Calculated properties

With r2SCAN meta-GGA, we obtain for Ga3Ni12Ta (space group P4/mmm, #123) a Bader partial charge averaged over Ta sites of 1.36 e, a Bader partial charge averaged over Ni sites of -0.23 e and a Bader partial charge averaged over Ga sites of 0.45 e.

Calculations on PbCdMnCl6 (space group P-31c) with r2SCAN+U+rVV10 yield a magnetic moment of 0.00 μB/atom.

Calculations on PdRbCsBr4 (space group Pmmm, #47) with r2SCAN+rVV10 shifted to the HSE06 gap yield a calculated onset–gap separation (E_onset − E_gap) of 0.84 eV, an optical absorption edge at 10 μm⁻¹ (direct transitions only) of 3.85 eV, an α_dir(589 nm) of 0.00 per μm and a maximum theoretical PV efficiency for a 0.5-micrometer-thick absorber (direct absorption only) of 1.3 %.

With r2SCAN+rVV10, we obtain for 2H-niobium diselenide (space group P63/mmc, #194) (remark: metallic, and in good metals electrons carry most of the heat) a B/G ratio of 1.83, a longitudinal acoustic velocity of 3.57 km/s, a shear-wave speed cs of 2.01 km/s, an average speed of sound of 2.23 km/s, a Debye temperature θD of 235 K and a minimum lattice thermal conductivity of 0.53 W/(m K). Experimentally, NbSe2 (P63/mmc) has a Debye temperature of 224 K (layered hexagonal, single crystal, calorimetric, specific heat).